* trigonal SnSb4Se7 [P-3m1, No. 164]: BEEF-vdW elastic stiffness coefficient c33 9.91 GPa, elastic stiffness coefficient c44 5.74 GPa, Voigt-Reuss-Hill Poisson ratio ν_VRH 0.213
* Ni3Ag [Pm-3m]: LDA (remark: doubtful) D(E) averaged from about 0.2 eV below to about 0.2 eV above EF 1.628 states/eV per atom, average Fermi velocity 2.133 10⁵ m/s
* monoclinic BeAs2 [C2/c, No. 15], pressurized to 8 GPa: r2SCAN cell volume per atom 17 Å³/atom
* orthorhombic Nb4VB6 [Cmmm, No. 65]: PBEsol cell volume per atom 10 Å³/atom
* triclinic C2H8ClN5O [P-1, No. 2], -1.5% [001] uniaxial strain: rVV10 cell volume per atom 9 Å³/atom [measured: unstrained C2H8ClN5O (P-1): volume = 9.67 Å³/atom (120 K, diffraction)]
* hexagonal InCuAl2O4 [P-6m2, No. 187], -2.25% [11-20] uniaxial strain: PBEsol lattice parameter a 2.877 angstrom, length of lattice vector c 12.10 angstrom, volumetric mass density 5.755 g/cc, mean nearest-neighbour (NN) spacing 1.929 angstrom, shortest Al–neighbor distance in the first coordination shell 1.901 angstrom, longest Al–neighbour distance in the first coordination sphere 1.937 angstrom
* monoclinic Hf2NbSnS8 [P2/m, No. 10]: PBEsol+DMFT maximum PM-phase persistent d-shell moment 0.255 μ_B, instantaneous d-shell moment (maximum over sites) 1.671 μ_B, ratio of the quasiparticle effective mass to the band mass 1.124
* rhombohedral Bi6O8Se [R-3, No. 148]: evGW0@r²SCAN lowest photon energy hν with α ≥ 10 μm⁻¹ 3.411 eV, reflectivity R(λ = 589 nm) 20.05 %, n(589 nm) 2.622, imaginary refractive index (589 nm) 0.000, n(193 nm) 2.045, imaginary refractive index (193 nm) 1.642
* tetragonal Pu3Ge [P4mm, No. 99]: HSE06 total magnetic moment per atom 0.0 Bohr magnetons per atom
* tetragonal Mn2RuGa [P4/mmm, No. 123]: WC (remark: not the ground state) total magnetic moment per atom 1.2 Bohr magnetons per atom [measured: Mn2RuGa (C1b, F-43m): saturation moment per atom = 0.1 μB (cubic film)]
* rhombohedral MgAgCl3 [R-3, No. 148]: PET-OMAD-S (machine-learned potential) lowest optical-branch frequency at the BZ center (negative for an imaginary mode) 33.39 1/cm
* trigonal PdAu3Sn6 [P3m1, No. 156]: r2SCAN formation energy per atom -0.2 eV atom⁻¹
* trigonal Ca6SO2Br6 [P-31m, No. 162], in the Ca6SO2Cl6 lattice: HSE06+D3(BJ) elastic stiffness coefficient c13 40.51 GPa, elastic stiffness coefficient c33 93.72 GPa, elastic stiffness coefficient c44 27.70 GPa, Voigt-Reuss-Hill Poisson ratio ν_VRH 0.297
* rhombohedral MgScInSiO6 [R3, No. 146]: PBEsol cell volume per atom 10 Å³/atom
* Ti4HfSiN2 [P-6m2]: PET-OMat-S (machine-learned potential) formation energy per atom -1.1 eV atom⁻¹
* tetragonal Mg2SnSiN4 [I-42m, No. 121], +0.5% [001] uniaxial strain: HSE06 calculated Eg (direct) 3.263 eV, median optical transition energy 8.995 eV, energy relative to the unstrained structure 0.160 meV/atom, stress along the uniaxial loading direction (positive for tension) 0.892 GPa
* tetragonal WCo2Al3 [P4/mmm, No. 123]: PBEsol bulk modulus B0 196 GPa
* lithiotantite (LiTa3O8): MACE-MPA-0 (machine-learned potential) cell volume per atom 12 Å³/atom [measured: LiTa3O8 (C2/c): volume = 11.41 Å³/atom (diffraction)]
* trigonal Lu2CN2O2 [P-3m1, No. 164]: r2SCAN electron effective mass 0.62 m_0
* tetragonal CoSi2 [I4/mcm, No. 140]: r2SCAN formation energy per atom -0.2 eV atom⁻¹ [measured: CoSi2 (Fm-3m): formation enthalpy = -99 kJ/mol (298 K)]
* rhombohedral Ti2Co3Ga [R-3m, No. 166]: PBEsol elastic stiffness coefficient c33 356.5 GPa, elastic stiffness coefficient c44 82.51 GPa, Voigt-Reuss-Hill Poisson ratio ν_VRH 0.285, vL (polycrystal) 6.661 km s⁻¹, transverse acoustic velocity vT in polycrystalline form 3.650 km s⁻¹, elastic-constant Debye temperature TD 523.8 K
* rhombohedral YIn3AlN5 [R3m, No. 160]: SevenNet-0 (machine-learned potential) (remark: without LO-TO splitting) ω_max(Γ) 679 1/cm
* tetragonal LaSb [P4/mmm, No. 123]: PBEsol formation energy per atom -1.1 eV atom⁻¹ [measured: LaSb (Fm-3m): formation enthalpy = -261.1 kJ/mol (300 K, direct-reaction isoperibol calorimetry)]
* monoclinic Sc4ZrO [C2/c, No. 15], +3% [100] uniaxial strain: r2SCAN D(E) averaged from about 0.4 eV below to about 0.4 eV above EF 1.083 states/eV per atom, energy relative to the unstrained structure 6.634 meV/atom, stress along the uniaxial loading direction (positive for tension) 3.531 GPa
* BAl3SbAs3 [P3m1]: PBEsol formation energy per atom 0.0 eV atom⁻¹
* monoclinic Ba2SrCaS4 [P2/m, No. 10]: PBEsol cell volume per atom 28 Å³/atom
* orthorhombic CsMg3CdP3 [Pmm2, No. 25], in the CsMg3CdAs3 lattice: SCAN0 calculated Eg (direct) 2.905 eV
* rhombohedral PbSc2ZrO6 [R32, No. 155]: r2SCAN volumetric mass density 6.269 g/cc, mean nearest-neighbour (NN) spacing 2.053 angstrom, lattice parameter a 5.658 angstrom, length of lattice vector c 13.88 angstrom, average Sc-site bond length (6 nearest neighbors) 2.106 angstrom
* tetragonal TiRuAl5 [P4/mmm, No. 123], -1% (001) biaxial strain: PBEsol D(E) averaged from about 0.2 eV below to about 0.2 eV above EF 0.400 states/eV per atom, energy relative to the unstrained structure 2.184 meV/atom, mean in-plane stress σ∥ (positive = tensile) -2.178 GPa
* orthorhombic Cd3MgS2Te2 [Pmm2, No. 25]: BLYP+D3 cell volume per atom 29 Å³/atom
* monoclinic Pd4Co4Si3Ge [Pm, No. 6]: r2SCAN cell volume per atom 13 Å³/atom
* HgZnSe2 [Ima2]: PBEsol cell volume per atom 26 Å³/atom